DFT results

With hybrid DFT (HSE06), we obtain for FeCo<sub>3</sub>Si<sub>2</sub> [Cm] (ordering with Cm symmetry, 38% of pairs unlike) a calculated band gap E<sub>g</sub> of 0.00 eV.

Calculations on Ta2Mo5 [C2/m] with DFT (r2SCAN) yield an average nearest-neighbor distance at the 8-coordinate Ta site of 2.782 angstrom.

Calculations on Zr<sub>3</sub>O [P6<sub>3</sub>22] ((11-20) in-plane biaxial strain of +1.5%) with BEEF-vdW yield a volume of 18.4 Å³ per atom. Measurements on unstrained Zr3O (R-3c) find a volume of 17.83 Å³/atom (diffraction).

With DFT (LDA), we obtain for fcc Fe [Fm-3m] a total magnetic moment per atom of 0.00 μ_B/atom. In the lab, Fe (fcc, Fm-3m) shows a saturation moment per atom of 2.5 μB (film, metastable fcc, epitaxial, high-spin, lattice constant 3.65 A).

Calculations on CsSe<sub>3</sub> [P-1] with DFT-PBEsol yield an average electron effective mass of 0.92 m0.

With PET-MAD-S 1.6 (machine-learned potential), we obtain for Rb<sub>2</sub>TcF<sub>6</sub> [P-3m1] a volume of 16.1 Å³ per atom. In experiments on it, the volume is 16.21 Å³/atom (200 K, diffraction).

Calculations on gray As ((0001) in-plane biaxial strain of -1.2%) with PBEsol+D3(BJ) (remark: doubtful: it relaxed to a cell whose proportions differ from the given one's by over 8%) yield a strain energy of 3.331 meV per atom and an avg. in-plane stress (+ = tension) of -2.015 GPa.

Calculations on Sr<sub>7</sub>Bi<sub>3</sub>O<sub>2</sub> [I4/mmm] with TM yield a near-Fermi-level density of states (DOS, window half-width ≈ 0.4 eV) of 0.409 states/eV per atom.

Calculations on NbRu7 [Fm-3m] with DFT (r2SCAN) yield a volume of 14.1 Å³ per atom.

With DFT-PBEsol, we obtain for IrMn<sub>7</sub> [Fm-3m] (remark: doubtful) a total magnetic moment per atom of 0.00 μ_B/atom.

With DFT-PBEsol, we obtain for Mg<sub>3</sub>Hg<sub>2</sub>STe<sub>4</sub> [R3m] a volume of 31.6 Å³ per atom.

Calculations on Rh2NiCu5 [C2/m] with DFT (r2SCAN) yield a total magnetic moment per atom of 0.15 μ_B/atom.